[PET-OMAD-S (machine-learned potential)] Y2ScAlN4 (P2/m): VRH shear modulus G = 109.0 GPa, Hill-averaged Young's modulus = 271.7 GPa, Poisson's ratio (Hill) = 0.247, longitudinal wave velocity of the polycrystalline aggregate = 7.844 km s⁻¹, transverse sound velocity vt of the polycrystalline aggregate = 4.550 km s⁻¹, Debye temperature from elastic constants = 655.6 K
[PET-OMat-S (machine-learned potential)] MgCdHg3Te5 (Imm2): VRH shear modulus G = 13.48 GPa, Hill-averaged Young's modulus = 35.59 GPa, Poisson's ratio (Hill) = 0.320, longitudinal wave velocity of the polycrystalline aggregate = 2.844 km s⁻¹, transverse sound velocity vt of the polycrystalline aggregate = 1.464 km s⁻¹, Debye temperature from elastic constants = 147.3 K
[PET-OMAD-S (machine-learned potential)] GeIrPtSi (Pm, #6): VRH shear modulus G = 74.52 GPa, Hill-averaged Young's modulus = 197.4 GPa
[GFN1-xTB (tight binding)] CuAu-ordered GaInP2 (P-4m2): VRH shear modulus G = 33.34 GPa, Hill-averaged Young's modulus = 86.66 GPa, C11 = 123.5 GPa, C12 = 35.22 GPa, C13 = 56.94 GPa, C33 = 102.7 GPa
[PET-OMat-S+D3(BJ) (machine-learned potential)] Sc2InAl2N5 (R-3m): VRH shear modulus G = 146.4 GPa, Hill-averaged Young's modulus = 356.5 GPa, C11 = 426.0 GPa, C12 = 129.1 GPa, C13 = 83.51 GPa, C33 = 448.8 GPa
[rigid-ion Morse (force field)] CaZnSn2O6 (R3): VRH shear modulus G = 61.61 GPa, Hill-averaged Young's modulus = 159.7 GPa, C11 = 268.6 GPa, C12 = 116.1 GPa, C13 = 72.18 GPa, C33 = 165.4 GPa
[r2SCAN] AsIn6P2Sb3 (Pmm2, #25): VRH shear modulus G = 25.78 GPa, Hill-averaged Young's modulus = 66.41 GPa, Poisson's ratio (Hill) = 0.288, empirical-model Hv = 3.893 GPa, longitudinal wave velocity of the polycrystalline aggregate = 4.016 km s⁻¹, transverse sound velocity vt of the polycrystalline aggregate = 2.192 km s⁻¹
[PET-OMat-S (machine-learned potential)] HfN6Ti4Zr (P3m1, #156): VRH shear modulus G = 146.0 GPa, Hill-averaged Young's modulus = 367.7 GPa, C11 = 434.3 GPa, C12 = 147.7 GPa, C13 = 175.7 GPa, C33 = 424.0 GPa
[PET-MAD-S 1.6 (machine-learned potential)] GeMoSi5W2 (I4mm, #107): VRH shear modulus G = 168.2 GPa, Hill-averaged Young's modulus = 390.9 GPa, C11 = 354.1 GPa, C12 = 110.8 GPa, C13 = 89.33 GPa, C33 = 454.4 GPa
[rigid-ion Morse (force field)] Ba2O6SnZr (P4/mmm, #123): VRH shear modulus G = 97.84 GPa, Hill-averaged Young's modulus = 245.4 GPa, C11 = 293.1 GPa, C12 = 112.7 GPa, C13 = 89.98 GPa, C33 = 324.5 GPa
[PBEsol] Cu2InAlO4 (P-3m1): VRH shear modulus G = 47.96 GPa, Hill-averaged Young's modulus = 130.1 GPa, C11 = 199.1 GPa, C12 = 85.55 GPa, C13 = 111.2 GPa
[optB88-vdW] ordered PbSe0.5Te0.5 (R-3m, #166): VRH shear modulus G = 26.43 GPa, Hill-averaged Young's modulus = 66.55 GPa, C11 = 79.98 GPa, C12 = 22.86 GPa, C13 = 35.83 GPa
[MACE-MPA-0 (machine-learned potential)] InN (F-43m, #216): VRH shear modulus G = 46.89 GPa, Hill-averaged Young's modulus = 123.4 GPa, ΔE relative to the WZ phase = 24.16 meV atom⁻¹, Poisson's ratio (Hill) = 0.316, empirical-model Hv = 7.080 GPa, longitudinal wave velocity of the polycrystalline aggregate = 5.138 km s⁻¹ [experimental value: InN (wurtzite, P63mc): Knoop hardness = 1140 kgf/mm²]
[SevenNet-l3i5 (machine-learned potential)] Ba2NbO6Y (P4/mmm, #123): VRH shear modulus G = 71.67 GPa, Hill-averaged Young's modulus = 181.3 GPa, C11 = 263.8 GPa, C12 = 74.28 GPa, C13 = 59.26 GPa, C33 = 244.8 GPa [experimental value: Ba2NbO6Y (Fm-3m): Young's modulus = 217 GPa (nanoindentation)]
[SevenNet-l3i5 (machine-learned potential)] Cu2O3Si (Cmc2_1, #36): VRH shear modulus G = 17.51 GPa, Hill-averaged Young's modulus = 47.17 GPa
[PET-OMat-S (machine-learned potential)] AgCoInSb (Pmn2_1, #31): VRH shear modulus G = 24.17 GPa, Hill-averaged Young's modulus = 64.64 GPa
[PET-MAD-S 1.6 (machine-learned potential)] AlB4Zr (Pmmm, #47): VRH shear modulus G = 106.5 GPa, Hill-averaged Young's modulus = 266.7 GPa, Poisson's ratio (Hill) = 0.252, longitudinal wave velocity of the polycrystalline aggregate = 8.333 km s⁻¹, transverse sound velocity vt of the polycrystalline aggregate = 4.796 km s⁻¹, Debye temperature from elastic constants = 744.7 K
[PET-OMat-S (machine-learned potential)] As5NiOs3Sb3 (Pm, #6): VRH shear modulus G = 73.58 GPa, Hill-averaged Young's modulus = 185.7 GPa
[PBEsol] rock-salt LaN (Fm-3m): VRH shear modulus G = 72.67 GPa, Hill-averaged Young's modulus = 183.6 GPa, C11 = 225.0 GPa, C12 = 81.15 GPa, C44 = 73.18 GPa, Poisson's ratio (Hill) = 0.263
[MACE-MPA-0 (machine-learned potential)] CdO8Sc2Si2 (P-3c1, #165): VRH shear modulus G = 22.79 GPa, Hill-averaged Young's modulus = 62.69 GPa, C11 = 120.1 GPa, C12 = 63.52 GPa, C13 = 69.25 GPa, C33 = 109.7 GPa
[GFN1-xTB (tight binding)] AlGa2P3 (I-4m2, #119): VRH shear modulus G = 37.89 GPa, Hill-averaged Young's modulus = 96.14 GPa, C11 = 126.5 GPa, C12 = 29.79 GPa, C13 = 51.83 GPa, C33 = 103.7 GPa
[MACE-MPA-0 (machine-learned potential)] AgAl2Ni (R-3m, #166): VRH shear modulus G = 36.08 GPa, Hill-averaged Young's modulus = 96.69 GPa, C11 = 144.0 GPa, C12 = 81.73 GPa, C13 = 61.64 GPa, C33 = 214.9 GPa
[PBEsol] ordered Cd0.5Hg0.5S0.5Te0.5 (R3m, #160) (remark: doubtful): VRH shear modulus G = 12.37 GPa, Hill-averaged Young's modulus = 34.16 GPa, C11 = 66.29 GPa, C12 = 39.68 GPa, C13 = 33.92 GPa, C33 = 81.07 GPa
[PBEsol] alpha-CsSnI3 (Pm-3m): VRH shear modulus G = 8.35 GPa, Hill-averaged Young's modulus = 21.74 GPa, C11 = 45.37 GPa, C12 = 4.74 GPa, C44 = 4.15 GPa, Poisson's ratio (Hill) = 0.302
[MACE-MPA-0+D3(BJ) (machine-learned potential)] InCuGa2O4 (P-6m2): VRH shear modulus G = 61.68 GPa, Hill-averaged Young's modulus = 161.9 GPa, C11 = 242.5 GPa, C12 = 97.58 GPa, C13 = 66.44 GPa, C33 = 357.1 GPa
[EAM (force field)] TiMoCo4 (F-43m): VRH shear modulus G = 68.24 GPa, Hill-averaged Young's modulus = 180.0 GPa, C11 = 236.6 GPa, C12 = 130.4 GPa, C44 = 80.70 GPa
[PET-OMat-S (machine-learned potential)] GaLi2Sr (R-3m, #166): VRH shear modulus G = 8.53 GPa, Hill-averaged Young's modulus = 22.43 GPa, C11 = 46.04 GPa, C12 = 23.77 GPa, C13 = 5.78 GPa, C33 = 29.86 GPa
[SevenNet-0 (machine-learned potential)] B4Fe3Ni (Pm, #6): VRH shear modulus G = 82.92 GPa, Hill-averaged Young's modulus = 224.1 GPa, Poisson's ratio (Hill) = 0.352, longitudinal wave velocity of the polycrystalline aggregate = 7.165 km s⁻¹, transverse sound velocity vt of the polycrystalline aggregate = 3.428 km s⁻¹, Debye temperature from elastic constants = 575.6 K
[MACE-MPA-0 (machine-learned potential)] BiFe2O6Sc (R3, #146): VRH shear modulus G = 54.27 GPa, Hill-averaged Young's modulus = 143.2 GPa, C11 = 238.1 GPa, C12 = 123.2 GPa, C13 = 80.85 GPa, C33 = 171.1 GPa
[MACE-MPA-0 (machine-learned potential)] wurtzite GaSb (P6_3mc, #186), under 0.5 GPa pressure: VRH shear modulus G = 26.61 GPa, Hill-averaged Young's modulus = 68.21 GPa, C11 = 88.42 GPa, C12 = 38.02 GPa, C13 = 27.01 GPa, C33 = 107.8 GPa [experimental value: GaSb (cubic, F-43m) at ambient pressure: Young's modulus = 76 GPa (298 K); GaSb (zincblende, F-43m) at ambient pressure: shear modulus = 35.4 GPa (isotropic polycrystal average)]
[MACE-MPA-0 (machine-learned potential)] HfWS8 (P422): VRH shear modulus G = 39.45 GPa, Hill-averaged Young's modulus = 94.32 GPa, C11 = 126.5 GPa, C12 = 33.04 GPa, C13 = -0.57 GPa, C33 = 148.1 GPa
[GFN1-xTB (tight binding)] BIn5N6 (P31m, #157): VRH shear modulus G = 41.22 GPa, Hill-averaged Young's modulus = 108.6 GPa, C11 = 161.5 GPa, C12 = 73.98 GPa, C13 = 62.76 GPa, C33 = 168.4 GPa